First-principles data

Crystal	Symmetry	System	Theory	Remark	Result	measured
tetragonal Ti2NiCu	P4/mmm	-	DFT (PBE)	-	density of states within about 0.2 eV of the Fermi level 1.430 states/eV per atom; mean Fermi velocity 2.270 10⁵ m/s	-
hexagonal PbCdSSe	P63mc	-	DFT (PBE)	doubtful	mean electronic relative permittivity 8.293; long-wavelength refractive index (mean over directions) 2.880	-
SnBi2Se4	I-4m2	-	PET-MAD-S 1.6 (machine-learned potential)	-	formation energy -0.34 eV per atom	-
HgZnTe2	R3m	+3% biaxial strain in the (0001) plane	Stillinger-Weber (force field)	-	energy relative to the unstrained cell 14.45 meV/atom; mean in-plane stress, positive in tension 2.444 GPa	-
monoclinic HfZr2TiO8	Cm	at 12 GPa	DFT (PBE)	-	electron effective mass 0.87 electron masses	-
VBr2	P-3m1	-	HSEsol	not the ground state	largest spin moment on one atom 2.688 μB	-
CuPt-ordered Ga2PAs	R3m	+1.5% uniaxial strain along [0001]	DFT (PBE)	-	mean transverse strain -0.245 %	-
AlN	-	atomically thin sheet, -1.6% in-plane biaxial strain	DFT (PBE)	-	lowest optical phonon at the zone centre (negative if imaginary) 392.6 cm⁻¹	-
trigonal Ga3AlNSb3	P3m1	-	DFT (PBE)	-	formation energy 0.12 eV per atom	-
trigonal Ag2NiAl	P3m1	at 2.5 GPa	BLYP	-	volume 16.2 Å³ per atom	-
rock-salt TiC	Fm-3m	-	DFT (LDA)	-	formation energy -0.92 eV per atom	formation enthalpy -43.9 kcal/mol (B1, 298 K)
orthorhombic MgScGe2	Amm2	under biaxial strain of +1.6% in the (001) plane, other dimensions fixed	DFT (LDA)	-	density of states within about 0.2 eV of the Fermi level 0.470 states/eV per atom; mean Fermi velocity 4.081 10⁵ m/s	-
Ge5SiN8	F-43m	-2% biaxial strain in the (001) plane	DFT (PBE)	-	volume 9.7 Å³ per atom	-
cubic CuCdSb	F-43m	-	DFT (LDA)	-	lowest optical phonon at the zone centre (negative if imaginary) 130.0 cm⁻¹	-
dhcp Al	-	-	revPBE	-	volume 16.4 Å³ per atom	Al (Fm-3m): volume 16.41 Å³/atom (diffraction)
InGa2Al2As5	Cm	+2% biaxial strain in the (001) plane, other dimensions held	HSE06@PBE	-	calculated band gap 1.18 eV	-